{"formula": "Co(HCO2)2·2H2O", "sg": "#14", "xc": "r²SCAN+U", "largest site-resolved magnetic moment [Bohr magnetons]": 2.64, "magnetization [T]": 0.00, "magnetic energy difference ΔE = E_other − EFM (lowest-energy other order) [meV per magnetic atom]": -2}
{"formula": "Ba3Ni2O6", "sg": "#139", "xc": "DFT-r2SCAN", "remark": "the magnetic order is undecided", "largest site-resolved magnetic moment [Bohr magnetons]": 0.92, "magnetization [T]": 0.00, "absolute DOS spin polarization at EF [%]": 0.00, "magnetic energy difference ΔE = E_other − EFM (lowest-energy other order) [meV per magnetic atom]": -3}
{"formula": "MnGe2Te4", "sg": "#166", "xc": "r²SCAN+rVV10", "largest site-resolved magnetic moment [Bohr magnetons]": 3.90, "magnetization [T]": 0.00, "absolute DOS spin polarization at EF [%]": 0.00, "magnetic energy difference ΔE = E_other − EFM (lowest-energy other order) [meV per magnetic atom]": -10}
{"formula": "Mn2Ni5Ge", "sg": "#55", "xc": "DFT-r2SCAN", "largest site-resolved magnetic moment [Bohr magnetons]": 3.63, "magnetization [T]": 1.29, "absolute DOS spin polarization at EF [%]": 0.00, "magnetic energy difference ΔE = E_other − EFM (lowest-energy other order) [meV per magnetic atom]": 40}
{"formula": "Co5Fe3(PO4)6", "sg": "#2", "xc": "r²SCAN+U", "largest site-resolved magnetic moment [Bohr magnetons]": 3.97, "magnetization [T]": 0.00, "magnetic energy difference ΔE = E_other − EFM (lowest-energy other order) [meV per magnetic atom]": -8}
{"formula": "Zr3Zn3O", "sg": "Fd-3m", "xc": "DFT-r2SCAN", "largest site-resolved magnetic moment [Bohr magnetons]": 0.04, "magnetization [T]": 0.03, "absolute DOS spin polarization at EF [%]": 9}
{"formula": "Na2Ir2O7", "sg": "#74", "xc": "DFT-r2SCAN", "largest site-resolved magnetic moment [Bohr magnetons]": 0.74, "magnetization [T]": 0.01, "absolute DOS spin polarization at EF [%]": 39, "magnetic energy difference ΔE = E_other − EFM (lowest-energy other order) [meV per magnetic atom]": 36}
{"formula": "BiMg2FeO6", "sg": "#146", "xc": "r²SCAN+rVV10", "largest site-resolved magnetic moment [Bohr magnetons]": 3.84, "magnetization [T]": 0.00, "magnetic energy difference ΔE = E_other − EFM (lowest-energy other order) [meV per magnetic atom]": -26}
{"formula": "Hf4TiN4", "sg": "I4/m", "xc": "DFT-r2SCAN", "remark": "the magnetic order is undecided", "largest site-resolved magnetic moment [Bohr magnetons]": 0.22, "magnetization [T]": 0.05, "absolute DOS spin polarization at EF [%]": 14, "magnetic energy difference ΔE = E_other − EFM (lowest-energy other order) [meV per magnetic atom]": -2}
{"formula": "Nb2Fe3Ga", "sg": "#194", "xc": "DFT-r2SCAN", "largest site-resolved magnetic moment [Bohr magnetons]": 2.41, "magnetization [T]": 0.00, "absolute DOS spin polarization at EF [%]": 0.00, "magnetic energy difference ΔE = E_other − EFM (lowest-energy other order) [meV per magnetic atom]": -34}
{"formula": "TaMo2O6", "sg": "#102", "xc": "r²SCAN+U", "largest site-resolved magnetic moment [Bohr magnetons]": 1.69, "magnetization [T]": 0.00}
{"formula": "La3Cu28GeO48", "sg": "#8", "xc": "r²SCAN+U", "largest site-resolved magnetic moment [Bohr magnetons]": 0.86, "magnetization [T]": 0.02}
{"formula": "MnSc8Al7F48", "sg": "#2", "xc": "DFT-r2SCAN", "remark": "the magnetic order is undecided", "largest site-resolved magnetic moment [Bohr magnetons]": 3.25, "magnetization [T]": 0.06, "magnetic energy difference ΔE = E_other − EFM (lowest-energy other order) [meV per magnetic atom]": 0.0}
{"formula": "HfMn6Sn6", "sg": "#191", "experimental value": "ordered moment 2.18 μB (for Mn, at 2 K, by neutron diffraction)", "xc": "DFT-r2SCAN", "largest site-resolved magnetic moment [Bohr magnetons]": 3.58, "magnetization [T]": 0.00, "absolute DOS spin polarization at EF [%]": 0.00, "magnetic energy difference ΔE = E_other − EFM (lowest-energy other order) [meV per magnetic atom]": -29}
{"formula": "HfNi6Si4", "sg": "#166", "xc": "DFT-r2SCAN", "remark": "the magnetic order is undecided", "largest site-resolved magnetic moment [Bohr magnetons]": 0.19, "magnetization [T]": 0.11, "absolute DOS spin polarization at EF [%]": 5, "magnetic energy difference ΔE = E_other − EFM (lowest-energy other order) [meV per magnetic atom]": 0.0}
{"formula": "GdPb3", "sg": "#221", "xc": "DFT-r2SCAN", "largest site-resolved magnetic moment [Bohr magnetons]": 7.18, "magnetization [T]": 0.00, "absolute DOS spin polarization at EF [%]": 0.00, "magnetic energy difference ΔE = E_other − EFM (lowest-energy other order) [meV per magnetic atom]": -19}
{"formula": "Mn2FeB2", "sg": "P4/mbm", "xc": "DFT-r2SCAN", "largest site-resolved magnetic moment [Bohr magnetons]": 2.37, "magnetization [T]": 1.71, "absolute DOS spin polarization at EF [%]": 43, "magnetic energy difference ΔE = E_other − EFM (lowest-energy other order) [meV per magnetic atom]": 50}
{"formula": "Sr8Ca15CrSb16", "sg": "#8", "xc": "HSEsol", "largest site-resolved magnetic moment [Bohr magnetons]": 3.84, "magnetization [T]": 0.03}
{"formula": "DyMnOs", "sg": "Imma", "xc": "DFT-r2SCAN", "remark": "4f moments left out", "largest site-resolved magnetic moment [Bohr magnetons]": 3.51, "magnetization [T]": 0.00, "absolute DOS spin polarization at EF [%]": 0.00, "magnetic energy difference ΔE = E_other − EFM (lowest-energy other order) [meV per magnetic atom]": -81}
{"formula": "NiTiTeO6", "sg": "#102", "xc": "r²SCAN+U", "largest site-resolved magnetic moment [Bohr magnetons]": 1.71, "magnetization [T]": 0.00, "magnetic energy difference ΔE = E_other − EFM (lowest-energy other order) [meV per magnetic atom]": -5}
{"formula": "CaY3Ti4O12", "sg": "#6", "xc": "DFT-r2SCAN", "remark": "the magnetic order is undecided", "largest site-resolved magnetic moment [Bohr magnetons]": 0.57, "magnetization [T]": 0.15, "absolute DOS spin polarization at EF [%]": 100, "magnetic energy difference ΔE = E_other − EFM (lowest-energy other order) [meV per magnetic atom]": 3}
{"formula": "Y16NiRu15O48", "sg": "#2", "xc": "DFT-r2SCAN", "remark": "the magnetic order is undecided", "largest site-resolved magnetic moment [Bohr magnetons]": 1.54, "magnetization [T]": 0.18, "magnetic energy difference ΔE = E_other − EFM (lowest-energy other order) [meV per magnetic atom]": -3}
{"formula": "Gd3InO6", "sg": "#148", "xc": "r²SCAN+rVV10", "largest site-resolved magnetic moment [Bohr magnetons]": 6.84, "magnetization [T]": 0.00, "magnetic energy difference ΔE = E_other − EFM (lowest-energy other order) [meV per magnetic atom]": -4}
{"formula": "Zn3Mn9O16", "sg": "#115", "xc": "r²SCAN+U", "remark": "the magnetic order is undecided", "largest site-resolved magnetic moment [Bohr magnetons]": 4.02, "magnetization [T]": 0.19, "magnetic energy difference ΔE = E_other − EFM (lowest-energy other order) [meV per magnetic atom]": -44}